Calculated properties

Formula & Symmetry & Case & Method & Remark & Result & observed \\
\hline
hcp Cd & P63/mmc & - & N12 & doubtful: the k-mesh, or the interpolation on it, may be too coarse & electronic density of states near the Fermi level (within about 0.2 eV) 0.244 states/eV per atom; ⟨v$_F$⟩ 13.35 10⁵ m/s & - \\
tetragonal ordered Sn$_{0.25}$Si$_{0.75}$ & P$\bar{4}$m2 & -1.5% uniaxial strain along [100] & SCAN & - & computed electronic band gap 0.20 eV & - \\
Zr2TaC2N & I4/mmm & - & MACE-MPA-0 (machine-learned potential) & without LO-TO splitting & top zone-centre optical mode 574 cm⁻¹ & - \\
orthorhombic TaNb$_3$CN & Imm2 & - & DFT (PBEsol) & doubtful & electron-phonon coupling strength λ 1.099; electron mean free path (EMFP) at 300 K 1.307 nm & - \\
Cu3Au-type MnPt$_3$ & - & -0.8% biaxial strain in the (110) plane & DFT (r2SCAN) & without LO-TO splitting & top zone-centre optical mode 216 cm⁻¹ & - \\
tetragonal TaNb$_2$Bi$_3$ & I4$_1$md & - & MACE-MPA-0 (machine-learned potential) & - & C11 143.9 GPa; C12 149.1 GPa; C13 97.12 GPa; C33 127.5 GPa; C44 44.34 GPa & - \\
HfTi3Rh4As4 & P-43m & - & SOGGA11 & doubtful & ⟨ε$_∞$⟩ 17.94; n$_∞$ (orientational average) 4.236 & - \\
orthorhombic MgZn$_2$O$_3$ & Pmm2 & - & hybrid DFT (HSE06) & - & computed electronic band gap 3.08 eV & MgZn2O3 (alloy, P63mc): band gap 3.99 eV (film, optical transmission) \\
trigonal CsRb$_2$I$_3$ & P$\bar{3}$m1 & - & DFT (r2SCAN) & - & heat of formation -1.86 eV/atom & - \\
orthorhombic WMoIrCo & Pmmm & +2.4% biaxial strain in the (001) plane & HISS & - & electronic density of states near the Fermi level (within about 0.2 eV) 0.348 states/eV per atom; ⟨v$_F$⟩ 8.192 10⁵ m/s; energy difference ΔE with respect to the unstrained lattice 30.23 meV/atom; half-trace of the in-plane stress tensor (compression negative) 14.59 GPa & - \\
rhombohedral LaScO$_3$ & R$\bar{3}$ & on the lattice of LaLuO3 & B3PW91 & - & computed electronic band gap 5.76 eV & unstrained LaScO3 (Pnma): band gap 6.0 eV (onset of optical conductivity) \\
tetragonal Au$_3$Si & I4/mcm & - & DFT (PBEsol) & - & heat of formation 0.08 eV/atom & - \\